Calculated properties

- ClErF2 [P42/mnm]: r²SCAN average volume per atom 21 Å^3/atom
- SmTaO4 [C2/c]: r²SCAN (remark: 4f levels left out) calculated Eg 4.6 eV; vs experiment: optical gap = 3.68 eV (diffuse reflectance)
- delafossite AgAlO2 [R-3m]: r²SCAN average volume per atom 11 Å^3/atom; vs experiment: AgAlO2 (P63/mmc): volume = 11.09 Å³/atom (diffraction)
- CaMgGa2C6 (calcium magnesium gallium carbide) [P6mm]: a learned potential, on slabs that it relaxed and DFT didn't Wulff-averaged surface energy from slabs optimized by a machine learning interatomic potential without DFT relaxation 0.88 J m-2, area fraction of the dominant facet family in the Wulff shape (MLIP-relaxed slabs, no DFT relaxation) 62 %, equilibrium crystal shape (ECS) flatness (slabs relaxed by ML potential, not DFT) 4.16, Wulff shape elongation (MLIP-relaxed slabs, no DFT relaxation) 1, equilibrium morphology sphericity (slabs optimised by ML potential, not by DFT) 0.68
- rock salt BaSe: r2SCAN+rVV10 average volume per atom 36 Å^3/atom; vs experiment: volume = 35.94 Å³/atom (diffraction)
- beta-F2Pb, (111)-oriented surface: r²SCAN surface energy per unit area 0.3 J m-2
- H2MgO6Se2 [P21/c]: r²SCAN calculated Eg 4.9 eV
- L12 Pt3Sn: r2SCAN+rVV10 formation enthalpy -0.4 eV atom⁻¹; vs experiment: formation enthalpy = -200.8 kJ/mol (298 K, direct calorimetry)
- K3W2Mo4As6 (potassium tungsten molybdenum arsenide) [I4/mmm], (001)-oriented surface: r²SCAN surface energy per unit area 0.3 J m-2
- Li2O6TeTi [Pnn2]: HSE06 calculated smallest direct band-gap energy Eg,dir 4.23 eV; vs experiment: band gap = 3.67 eV
- CsPt4P3 (cesium platinum phosphide) [P4/mmm], (102)-oriented surface: r2SCAN+rVV10 work function φ 4.3 eV
- LiAuSb [F-43m], (311) surface: r²SCAN surface energy per unit area 0.7 J m-2